DFT results

| Formula | Symmetry | System | Method | Remark | Result | expt. |
|---|---|---|---|---|---|---|
| NdLiOS | P4/nmm, #129 | - | GGA-PBEsol | - | calculated E_gap 0.00 eV | - |
| MoAg | Cmmm | - | GGA-PBEsol | - | DOS within ~0.2 eV of EF 0.700 states/eV per atom; average band velocity magnitude at EF 5.560 10⁵ m/s | - |
| Cu₂BiSbS₄ | P2₁/m, #11 | uniaxial strain ε = -2.4% along [010] | PET-OMat-S+D3(BJ) (machine-learned potential) | - | V/N 20.5 A^3/atom | - |
| BiInSe2Te | R3m | - | r2SCAN+D3(BJ) | - | conduction-band effective mass 0.20 m₀ | - |
| AgI | Fm-3m | - | GGA-PBEsol | - | D_calc 7.225 g cm⁻³; mean nearest-neighbour (NN) spacing 2.999 Å; a-axis lattice constant 5.999 Å; average I-site bond length (6 nearest neighbors) 2.999 Å | AgI (phase not stated): density = 5.67 g/cm³ (298 K) |
| TaPtSi | F4̄3m, #216 | - | LDA | - | V/N 17.2 A^3/atom | - |
| LaPbAlTiO₆ | I4̄m2, #119 | - | GGA-PBEsol | - | V/N 11.4 A^3/atom | - |
| HfSiO4 | I-4m2 | - | HSE06@PBE | - | calculated E_gap 5.86 eV | HfSiO4 (amorphous): band gap = 6.0 eV |
| ordered Mo₀.₅W₀.₅O₃ | P4mm, #99 | uniaxial strain ε = +3% along [100] | GGA-PBE | - | calculated minimum direct band gap 0.163 eV | - |
| As2YB3N6 | P3m1 | at 8 GPa | PBE+D3(BJ) | - | V/N 10.3 A^3/atom | - |
| Ca2ZrPbO6 | P4/mmm | - | GGA-PBEsol | - | calculated E_gap 0.89 eV | - |
| ordered GaP₀.₂Sb₀.₈ | I4̄, #82 | - | GGA-PBEsol | - | calculated E_gap 0.30 eV | - |
| Pd₂Ni₅ | C2/m, #12 | ferromagnetically ordered | AM05 | - | net spin moment 0.57 μB per atom | - |
| AuAgI₂ | R3m, #160 | - | GGA-PBEsol | - | lowest q = 0 optical phonon frequency ν_opt (minus sign if imaginary) 15.81 cm⁻¹ | - |
| Mg₂CdZnO₄ | Pm, #6 | - | r2SCAN+D4 | - | calculated E_gap 1.63 eV | - |
| ordered Mg₀.₂Zn₀.₈O | R3m, #160 | - | GGA-PBE | - | conduction-band effective mass 0.18 m₀ | - |
| Sb₂Se₂Te | - | free-standing 2D crystal, under an in-plane biaxial strain of +1.5% | LDA | - | lowest q = 0 optical phonon frequency ν_opt (minus sign if imaginary) 50.21 cm⁻¹ | - |
| Ba2LaTaO6 | C2/m | -2% biaxial strain in the (001) plane | GGA-PBEsol | - | longest Ta–X distance (X = first-shell neighbor) 2.002 Å; perpendicular strain ε⊥ along the (001) normal 2.092 % | - |
| Ca₂H₃PO₆ | P6̄2m, #189 | - | r²SCAN | - | a-axis lattice constant 6.497 Å; c-axis lattice parameter 3.417 Å; D_calc 2.793 g cm⁻³; mean nearest-neighbour (NN) spacing 1.397 Å; minimum distance from P to its nearest neighbors 1.475 Å; longest P–X distance (X = first-shell neighbor) 1.475 Å | - |
| Pb2TiSnO6 | I4mm | +0.5% biaxial strain in the (001) plane | GGA-PBE | - | hole effective mass (harmonic mean over directions) 0.739 m₀; strain energy 0.361 meV/atom; direction-averaged in-plane stress σip (positive for tension) 0.766 GPa | - |
| RuNiSi₄ | R3̄m, #166 | - | GGA-PBEsol | - | V/N 13.9 A^3/atom | - |
| ordered Ti₀.₅Hf₀.₅Fe₂ | F4̄3m, #216 | - | GGA-PBEsol | doubtful | net spin moment 0.94 μB per atom | - |
| SiO2 | P6222 | - | HSE06@PBE | - | calculated E_gap 7.38 eV | SiO2 (P3221): optical gap = 8.5 eV (the onset of absorption, not the exciton's peak, at 80 K, by optical absorption, on a single crystal) |
| InAlPBi | Pm, #6 | - | LDA | - | V/N 27.6 A^3/atom | - |